DFT results

compound & symmetry & case & theory & result & measured \\
\hline
ordered Bi₂Se₂.₅S₀.₅ & C2/m & - & DFT-HSE06 & calculated bandgap 0.5 eV & - \\
Cs2MnSnBr6 & Fm-3m & 119Sn Mössbauer spectrum & r2SCAN+rVV10 & tin isomer shift referenced to SnO₂ or CaSnO₃ 4.15 mm/s; Sn quadrupole splitting 0.03 mm/s; EFG V_zz (Sn) -0.32 ×10²¹ V/m²; Sn quadrupolar asymmetry parameter η_Q 0.00 & - \\
Cu3Au2 & C2/m & - & DFT-r2SCAN & CIELAB lightness L* 84; a* value 1; CIE b* 10; metric chroma C*_ab 10 & - \\
Os2Si3 & Pbcn & - & DFT-r2SCAN & atomic volume 14 A^3/atom & volume = 13.74 Å³/atom (diffraction) \\
K3 Li1 Pa3 Se8 & R3̄m & - & r2SCAN+rVV10 & spin splitting between the valence band edges 1.36 eV; width of the fully spin-polarized energy window above the CBM 0.34 eV & - \\
In1 O9 Sr3 Ti2 & P3̄m1 & - & DFT-r2SCAN & log-log slope of magnetic moment versus volume 0.41; bulk modulus −V(∂P/∂V) 157 GPa & - \\
Sc3Pt2CuIn3 & P-62m & - & DFT-r2SCAN & ⟨V_Bader⟩(Sc) 11.2 Å^3; ⟨V_Bader⟩(Pt) 27.1 Å^3; ⟨V_Bader⟩(Cu) 16.9 Å^3; ⟨V_Bader⟩(In) 21.6 Å^3 & - \\
Ac1 F8 Hg1 K2 & P1̄ & - & DFT-HSE06 & calculated bandgap 2.2 eV & - \\